compound; symmetry; system; experimental value; method; remark; result
rhombohedral Mg3Hg2STe4; R3m, no. 160; +3% uniaxial strain along [1-100]; -; DFT-HSE06; -; ⟨ε⊥⟩ -0.959 %
BaSn; P63/mmc; -; BaSn (Cmcm): volume 38.53 Å³/atom (diffraction); PET-OMat-S (machine-learned potential); -; V/N 45 Å3/atom
cubic AsTe; Fm-3m, no. 225; -; -; AM05; -; "density of states within about 0.2 eV of the Fermi energy 0.505 states/eV per atom; ⟨vF⟩ 15.67 10⁵ m/s"
rhombohedral PbSnZn2Se4; R3m, no. 160; -; -; SG4; doubtful: it includes the strain energy of another functional's geometry; enthalpy of formation -0.4 eV atom⁻¹